Simulation summary

r2SCAN0 gives K2Li2ThO4 in #12 a calculated band gap of 5.69 eV.
RPA@r2SCAN gives Zn2PdNi in #123 an energy of formation of -0.43 eV/atom.
DD-RSH-CAM predicts that barium aluminum oxide in #40 (under biaxial strain of +1% in the (001) plane) has a calculated smallest direct gap of 7.761 eV. In experiments on BaAl2O4 (P63), the optical gap is 6.5 eV (roughly, at 10 K, by ultraviolet excitation spectroscopy, on a powder).
r²SCAN predicts that ScYAl2N4 in P2/m has a density of 4.754 g/cm³, a mean distance to the nearest neighbour of 2.147 Å, a lattice constant a of 5.352 Å, a lattice constant b of 3.123 Å, a lattice constant c of 5.409 Å and a β of the conventional cell of 109.6 °.
PBEsol gives CsRb5Au2Br4 in #12 (-1.5% (001) biaxial strain, out-of-plane dimension fixed) an energy relative to the unstrained cell of 1.638 meV/atom and a mean in-plane stress, positive in tension of -0.438 GPa.
PBEsol predicts that wurtzite gallium monophosphide (under biaxial strain of -1.5% in the (10-10) plane) (remark: doubtful) has a static permittivity of 12.1. Experimentally, unstrained GaP (cubic, F-43m) has a static permittivity of 11.1.
AM05 predicts that In4Co in #139 has a density of states within about 0.2 eV of the Fermi level of 0.636 states/eV per atom.
HSE06 gives V2Ni in #69 (+2% (010) biaxial strain, out-of-plane dimension fixed) a density of states within about 0.2 eV of the Fermi level of 0.724 states/eV per atom, a mean Fermi velocity of 4.320 10⁵ m/s, an energy relative to the unstrained cell of 14.22 meV/atom and a mean in-plane stress, positive in tension of 8.992 GPa.
LAK gives Ag2MgGeSeTe3 in #8 a calculated smallest direct gap of 0.499 eV.
r²SCAN gives W2MoSiC4 in #156 an energy of formation of 0.33 eV/atom.
PET-OMat-S+D3(BJ) (machine-learned potential) gives ordered Cd0.8Zn0.2S in #119 a shear modulus (Hill average) of 18.22 GPa, a Young's modulus (Hill average) of 49.78 GPa, an elastic constant C11 of 91.56 GPa, an elastic constant C12 of 37.10 GPa, an elastic constant C13 of 55.39 GPa and an elastic constant C33 of 77.17 GPa.
PBEsol predicts that NbO in Pm-3m (+1% uniaxial strain along [111]) has a phonon-limited resistivity at 300 K of 15.0 μΩ cm. Measurements on unstrained NbO (Pm-3m) find a resistivity of 21 μΩ cm (295 K).
HSE06 gives MgTi2Cu3 in P4/mmm a volume of 15.0 Å³/atom.
WC predicts that Ca2In2I3Cl3 in #8 (remark: doubtful: it includes the strain energy of another functional's geometry) has an energy of formation of -1.54 eV/atom.
HSE06 predicts that Sc3AlO in Cmmm has a density of states within about 0.2 eV of the Fermi level of 0.403 states/eV per atom.
TASK gives zinc silicon nitride in #166 a hole mass (harmonic mean over directions) of 0.625 m_e.